Computed values

When monoclinic HfZrS3 in C2/m (under uniaxial strain of +0.8% in the [100] direction) is calculated with DFT (r2SCAN), the longest Zr bond length in the first coordination shell is 2.621 Å and the mean ε_trans is -0.192 %.

We ran EV93 on rhombohedral Ba2BiTaO6 (at p = 2 GPa) and found that its theoretical direct band gap is 2.762 eV. Experiment gives Ba2BiTaO6 (R-3) a band gap of 3.2 eV (film, 40 nm, optical absorption).

When cubic MoNi7 in Fm-3m (-4.5% biaxial strain parallel to (001)) is calculated with DFT (r2SCAN), the density of states within about 0.2 eV of the Fermi energy is 0.988 states/eV per atom, the spin polarization near the Fermi level is -30.05 %, the largest local magnetic moment (spin contribution) is 0.837 μ_B, the energy relative to the unstrained structure is 44.26 meV per atom and the mean in-plane stress (negative in compression) is -15.55 GPa.

When monoclinic C2N4O4S3 in C2/c (at p = 1.5 GPa) is calculated with r2SCAN+D3(BJ), the V/N is 14 Å³ per atom. Measurements on C2N4O4S3 (C2/c) at ambient pressure find a volume of 15.61 Å³/atom (293 K, diffraction).

We ran DFT (r2SCAN) on tetragonal MnPt7 in I4/mmm (under uniaxial strain of +1.5% in the [110] direction) and found that its theoretical electronic band gap is 0.0 eV.

When SrMgSb in I4/mmm is calculated with vdW-DF-cx (remark: doubtful: it includes the strain energy of another functional's geometry), the ΔE_f is -0.8 eV per atom.

We ran EAM (force field) on tetragonal FeCoNi2 in I4/mmm and found that its lowest zone-centre optic mode frequency (negative when imaginary) is 189.9 cm-1.

We ran DFT-PBEsol on tetragonal HfNi2Si2 in I4/mmm (under uniaxial strain of -1% in the [110] direction) and found that its density of states within about 0.2 eV of the Fermi energy is 0.538 states/eV per atom, its energy relative to the unstrained structure is 0.867 meV per atom and its axial stress under uniaxial loading (tensile positive) is -2.177 GPa.